Simulation summary

## rhombohedral AuAgBr6 in R-3, no. 148
HISS results
calculated band gap: 1.45 eV

## monoclinic Sc3AlN4 in C2/m, no. 12
PBEsol results
calculated band gap: 0.22 eV

## hexagonal SrO in P63mc, no. 186, lattice parameters set to BaO values
LDA results
calculated band gap: 1.95 eV
experimental value: unstrained SrO (Fm-3m): band gap = 5.7 eV

## RbLiZnS2 in I-4m2
LDA results
calculated band gap: 2.58 eV

## tetragonal LaCu4Ag2 in I4/mmm, no. 139
SCAN results
calculated band gap: 0.00 eV

## orthorhombic S in Cmme, no. 67
AK13 results
calculated band gap: 1.86 eV
experimental value: S (Fddd): band gap = 2.6 eV (300 K)

## tetragonal CdHg3Te4 in I-42m, no. 121, pressure: 1 GPa
HSE06 results
calculated band gap: 0.37 eV

## tetragonal LaIrAl3 in I4mm, no. 107
PBEsol results
calculated band gap: 0.00 eV

## TiAuIn2 in P4/mmm, -3.6% uniaxial strain along [001], other dimensions held
HSE12s+SOC results
calculated band gap: 0.00 eV

## tetragonal BaScSiF in P4/nmm, no. 129
LDA results
calculated band gap: 0.46 eV

## hexagonal KGaSn in P63/mmc, no. 194
r2SCAN results
remark: doubtful
calculated band gap: 0.18 eV

## AgBS2 in I-42d
HSE06 results
calculated band gap: 3.03 eV

## In2C3N6 in C2/m, +1.5% uniaxial strain along [100]
HSE06 results
calculated band gap: 2.28 eV

## Fr2AgBiBr6 in Fm-3m
PBEsol results
calculated band gap: 1.10 eV

## triclinic Li2InAlS2Se2 in P1, no. 1
LDA results
calculated band gap: 2.30 eV

## tetragonal BaGa2Te4 in P4/nbm, no. 125
r²SCAN50 results
calculated band gap: 3.26 eV

## hexagonal NaH in P63/mmc, no. 194
HSE06 results
calculated band gap: 3.44 eV

## rhombohedral Zr2VIn3 in R-3m, no. 166
PBEsol+SOC results
calculated band gap: 0.00 eV

## gamma′-Ni3Al, biaxially strained by +1.2% in the (110) plane
HSE06 results
calculated band gap: 0.00 eV
experimental value: unstrained Ni3Al (Cu3Au type, Pm-3m): band gap = 0 eV (a metal, no gap)

## monoclinic Mg2SnPb3As4 in Pm, no. 6
PBEsol results
calculated band gap: 0.00 eV

## hexagonal YIrP in P-62m, no. 189
r2SCAN results
calculated band gap: 0.00 eV

## trigonal CsInW2O8 in P-3m1, no. 164
HSE06 results
calculated band gap: 6.40 eV

## tetragonal Zr2N2S in I4/mmm, no. 139
SG4 results
calculated band gap: 1.06 eV
experimental value: Zr2N2S (P63/mmc): optical gap = 2.9 eV (film, nanostructure, 99 nm, ellipsometry)

## hexagonal YRuAl in P-6m2, no. 187, lattice parameters set to YRuGa values
HSE12s+SOC results
calculated band gap: 0.00 eV

## β-cristobalite SiO2 in I-42d, no. 122, +2.4% shear, axes [110] and [001]
r²SCANh results
calculated band gap: 7.40 eV
experimental value: unstrained SiO2 (phase not stated): band gap = 9.0 eV (indirect)

## monoclinic Si2S3O in C2, no. 5
HSE06 results
calculated band gap: 4.51 eV

## cubic Zr3AuN in Pm-3m, no. 221
r²SCAN+SOC results
calculated band gap: 0.00 eV

## AlBAsSb in Pmm2, +4.5% uniaxial strain along [001], other dimensions held
HSE06 results
calculated band gap: 0.00 eV

## tetragonal BaPtSi3 in I4mm, no. 107
HSE12s results
calculated band gap: 0.00 eV
experimental value: band gap = 0 eV (a metal, no gap)

## rhombohedral Cu2TeBr6 in R-3, no. 148, -2.4% [1-100] uniaxial strain
HSE06+D3 results
calculated band gap: 2.47 eV

## alpha-WO3 in P4/nmm, no. 129, +3% shear, axes [001] and [110]
optB88-vdW results
calculated band gap: 0.56 eV
experimental value: unstrained WO3 (P21/c): band gap = 2.8 eV (approximate)

## rhombohedral NiAlPSe in R3m, no. 160
HSE06 results
remark: doubtful: it relaxed to a cell whose proportions differ from the given one's by over 8%
calculated band gap: 0.00 eV